Benchmark for γ-Fe2WO6

### Volume
| source | value | notes |
|---|---|---|
| r2SCAN meta-GGA | 10.49 Å³/atom | calculated |
| r2SCAN+U+rVV10 | 10.5 Å³/atom | calculated |
| HSE06 hybrid DFT | 10.5 Å³/atom | calculated |
| r2SCAN+rVV10 | 10.4 Å³/atom | calculated |
| r2SCAN+U | 10.59 Å³/atom | calculated |
| lab | 10.59 Å³/atom | diffraction |